LiNO3 (P6122) by hybrid DFT (HSE06) => computed minimum direct energy gap 5.69 eV
L12 NbRh3 by DFT (r2SCAN) => density 11.54 g/cm³, E_coh 6.26 eV atom⁻¹, N(EF) 0.502 per eV per atom
KFeSiO4 (Cc) by r²SCAN+U => computed minimum direct energy gap 3.45 eV
Mn2FeS3 (P4/nmm) by DFT (r2SCAN) => mean atomic volume 17.4 A^3/atom
Ga3AlO6 (P2/m) by DFT (r2SCAN) => computed band gap 3.30 eV; vs observed: Al0.5Ga1.5O3 (alloy, monoclinic beta, C2/m): band gap 5.15 eV (film, XPS energy loss onset)
HfFe4P2 (P42/mnm) by DFT (r2SCAN) => maximum on-site magnetic moment 2.42 μB, net magnetization 1.21 T, magnitude of the spin polarisation P at the Fermi energy 44 %, E(lowest non-FM order) − E(FM) 59.6 meV per magnetic atom
Co2AlSi2 (P-3m1) by DFT (r2SCAN) => mean atomic volume 12.0 A^3/atom
Ti4ZnN2 (Cmcm) by DFT (r2SCAN) => ΔHf -1.28 eV atom⁻¹
PoTeSe (Pmn21), (105) slab by r²SCAN+rVV10 (remark: may be polar) => surface energy 0.34 J m⁻²
MnSn(PO4)2 (P21/m) by r²SCAN+U => bulk modulus 44 GPa
NiSi3 (Pm-3m) by DFT (r2SCAN) => magnetic moment per atom 0.00 μ_B/atom
Ba3Mn2O8 (R-3m) by r²SCAN+U => ΔHf -2.46 eV atom⁻¹